According to PBEsol, CdGdPd (P-62m) has a crystal density of 9.776 g/cm³, an average distance from each atom to its closest neighbor of 2.854 Å, a lattice constant a of 7.511 Å, a c of 3.922 Å and a mean separation ⟨d⟩ between cadmium and its 4 closest neighbors of 2.793 Å. In experiments on it, a = 7.582, c = 3.918 Å (X-ray diffraction).

At the PBE0 level, Ir_V in barium orthovanadate (R-3m) (1-in-8 replacement) shows a calculated electronic gap between occupied and empty levels of 3.742 eV.

At the r2SCAN level, the (100) surface of Ag2Zr (I4/mmm) (film thickness 5.3 Å) shows a surface energy per unit area of 1.60 J m-2.

At the AM05 level, Al6Ni5Pt (P4/mmm) shows an electronic density of states near the Fermi level (within about 0.4 eV) of 0.415 states/eV per atom.

According to WC, the (10-10) surface of Y6RuSb2 (P-62m) (7.0 Å film) (remark: doubtful: it includes the strain energy of another functional's geometry) has a surface energy per unit area of 1.08 J m-2.

According to r2SCAN, the (10-11) surface of BaZn2Bi2 (P-3m1) (7.2 Å film) has a calculated bandgap energy of 0.38 eV.

At the rev-vdW-DF2 level, In2Te5 (Cmc21) shows an E_form of -0.19 eV/atom. In experiments on In2Te5 (phase not stated), the formation enthalpy is -175.3 kJ/mol (298.15 K).

According to r2SCAN+rVV10, Ni_Mg (site 1 of 2) in CoMg2O6W (R3) (1-in-8 replacement) has a calculated maximum bandgap in the neighbourhood of the Fermi energy of 1.377 eV and a calculated electronic gap between occupied and empty levels of 1.377 eV.

According to rev-vdW-DF2, the (10-10) surface of PdPtSb2 (P-3m1) (film thickness 3.6 Å) (remark: doubtful: it includes the strain energy of another functional's geometry) has a surface energy per unit area of 0.81 J m-2.

According to PBEsol, the (100) surface of GeO8SrV2 (C2/m) (film thickness 4.2 Å) has an EA of 5.30 eV.

At the LDA level, Ge_Sb in Ba6PtSb2 (P31m) (1-in-6 replacement) (remark: doubtful: it includes the strain energy of another functional's geometry) shows a substitution energy of 1.07 eV.

According to TASK, the (110) surface of CoCrMnSi (F-43m) (film thickness 7.9 Å) (remark: doubtful) has an electron work function of 4.35 eV.